| Formula | Symmetry | System | Theory | Remark | Result | observed |
|---|---|---|---|---|---|---|
| MnNiTe2(10-10) surface | P-3m1 | thickness t = 14.1 Å | MACE-MPA-0 (machine-learned potential) | - | E_surf 0.23 J/m² | - |
| WNb3O8 | Pmmm | - | PBE | - | heat of formation -2.36 eV/atom | - |
| In3GaS4 | Pm | - | PBE+D3(BJ) | doubtful | ε(0) 9.8 | - |
| LaIrSi3 | I4mm | Ir_Si[0] (5-fold site), 25-atom cell, μ_i = μ_i(pure element) | r2SCAN | - | E_form -0.40 eV | - |
| Ga2AlAsSb2 | Imm2 | - | PBE+D3(BJ) | doubtful: it includes the strain energy of another functional's geometry | heat of formation -0.16 eV/atom | - |
| B1 lead sulfide | - | - | LDA | - | cell volume per atom 24.9 Å³/atom | volume = 25.91 Å³/atom (150 K, diffraction) |
| SnSi4C5 | R3m | - | PET-OMat-S (machine-learned potential) | - | elastic stiffness coefficient c44 135.6 GPa | - |
| Re3N(11-20) surface | P-6m2 | thickness t = 5.6 Å | PBEsol | - | electron work function 4.70 eV | - |